AM05 gives ordered Sn$_{0.5}$Ge$_{0.5}$ [P6$_3$mc] (remark: doubtful: it includes the strain energy of another functional's geometry) an energy per atom referenced to the Amm2 structure of -87.10 meV atom⁻¹.

r2SCAN+D3(BJ) predicts that PF$_3$ [P6$_3$] (at 4 GPa) has a computed smallest direct gap of 6.460 eV.

DFT (PBEsol) predicts that AlPO$_4$ [Cmcm] has an atomic volume of 9.7 Å^3/atom. In the lab, AlPO4 (P3221) shows a volume of 12.88 Å³/atom (298 K, diffraction).

DFT (PBEsol) gives Sr$_2$Bi$_2$O$_2$Se$_3$ [C2/m] (+3% biaxial strain in the (001) plane) (remark: doubtful) a direction-averaged hole mass m$_h$ (harmonic mean) of 0.357 m₀.

hybrid DFT (HSE06) predicts that Nb4Mo [R-3m] has a formation energy per atom of -0.06 eV/atom.

DFT (r2SCAN) predicts that Nb$_3$W$_4$Mo [I4/mmm] (at 10 GPa) has a cell parameter a of 4.482 Å, a unit-cell parameter c of 25.42 Å, a calculated density of 14.44 g/cm^3, a mean distance to the closest neighbouring atom of 2.741 Å, a shortest bond length from Nb to its first coordination sphere of 2.731 Å and a maximum first-shell Nb–neighbour separation r$_{max}$ of 2.765 Å.

hybrid DFT (HSE06) predicts that Ti$_2$WCo$_3$AlGe$_2$ [Pm] has a net magnetic moment μ of 0.32 μB per atom.

rev-vdW-DF2 gives Al$_3$B$_5$N$_5$As$_3$ [P3m1] a formation energy per atom of -0.13 eV/atom.